Simulation summary

Within DFT (PBEsol), AlBN2 in #156 is found to have an atomic volume of 8.2 Å3/atom.
Within r2SCAN+D3(BJ), HfSnS2Se2 in #156 (remark: without LO-TO splitting) is found to have a maximum zone-center phonon frequency (no LO-TO splitting) of 332 1/cm.
Within HSE06@PBE, RbLiTa2O6 in #225 is found to have a computed Eg of 3.99 eV.
Within GFN1-xTB (tight binding), ordered Sn0.75Si0.25 in #156 is found to have a lowest zone-center optical phonon frequency (negative if imaginary) of 18.51 1/cm.
Fe2CoNi in #119 was studied in DFT (PBE) (remark: doubtful: it includes the strain energy of another functional's geometry), where its ΔHf equals 0.02 eV atom⁻¹.
Within PET-OMAD-S (machine-learned potential), BScN2 in P-4m2 is found to have a lowest zone-center optical phonon frequency (negative if imaginary) of 186.3 1/cm.
MgZnIr4O8 in #216 was studied in DFT (PBEsol), where its computed Eg (direct) equals 0.670 eV.
CaCu2O4 in #88 (biaxially strained by -1.5% in the (001) plane) was studied in DFT (PBEsol), where its strain energy Es equals 3.460 meV atom⁻¹ and its ⟨σ∥⟩ (tension positive) equals -3.091 GPa.
Sb2CoFeO6 in #146 was studied in DFT (PBEsol), where its atomic volume equals 11.4 Å3/atom.
Al2NP in #166 was studied in BLYP, where its ΔHf equals -0.43 eV atom⁻¹.
Within rev-vdW-DF2, ZrSiTe (zirconium silicon telluride) in #129 is found to have a lowest zone-center optical phonon frequency (negative if imaginary) of 75.57 1/cm.
Fe3Pt2 in #123 (spin-paired calculation) was studied in DFT (PBEsol), where its a equals 2.598 Å, its lattice constant c equals 17.83 Å, its calculated density equals 15.39 g/cm^3 and its mean nearest-neighbor separation equals 2.534 Å.
WS2 (tungsten disulphide) in #194 was studied in DFT-LDA, where its computed Eg (direct) equals 1.884 eV. When it is measured, the smallest direct gap is 1.97 eV (spectroscopic ellipsometry).
Within rigid-ion Morse (force field), monoclinic zirconium dioxide is found to have a bulk modulus K of 196 GPa. When it is measured, the bulk modulus is 159 GPa (powder, 298 K, synchrotron X-ray diffraction under hydrostatic pressure).
HfWO5 in #31 (uniaxial strain ε = -1.2% along [100]) was studied in HSE06@PBE, where its computed Eg equals 2.62 eV.
CuO in Fm-3m was studied in DFT (PBE) (remark: doubtful), where its calculated density equals 6.903 g/cm^3, its mean nearest-neighbor separation equals 2.123 Å, its a equals 4.246 Å and its Cu-site bond length averaged over the 6 nearest neighbours equals 2.123 Å. In the lab, CuO (C2/c) shows a density of 6.4 g/cm³ (293 to 298 K).
Within PW91, Hf2TiO6 in #164 is found to have a hole effective mass (harmonic mean over directions) of 0.706 m₀.
Within MACE-MPA-0 (machine-learned potential), Y3Sc2AlN6 in Cm (+0.8% biaxial strain in the (100) plane) is found to have an atomic volume of 13.0 Å3/atom.
rutile titania (uniaxial strain ε = +1% along [001]) was studied in MACE-MPA-0 (machine-learned potential), where its strain energy Es equals 1.122 meV atom⁻¹ and its uniaxial stress (+ tensile, − compressive) equals 3.363 GPa.
HfMoSe2Te2 in #10 was studied in DFT (PBEsol) (remark: doubtful: it relaxed to a cell whose proportions differ from the given one's by over 8%), where its ΔHf equals -0.60 eV atom⁻¹.
Within RPBE+D3, Sr3AsCl3 in Pm-3m (on the lattice of Sr3PCl3) is found to have an electron effective mass of 0.42 m₀.
LaPdCu4 in R3m (at 12 GPa) was studied in PET-OMat-S (machine-learned potential), where its atomic volume equals 14.8 Å3/atom.
Within DFT (PBE), Cs2LaYZn2Te6 in #12 (uniaxial strain ε = +1% along [001]) is found to have an atomic volume of 39.3 Å3/atom.
Within PET-OMat-S (machine-learned potential), VB2 (vanadium diboride) in #191 (keeping the TaB2 lattice) is found to have a bulk modulus K of 129 GPa. In the lab, unstrained VB2 (P6/mmm) shows a bulk modulus of 322 GPa.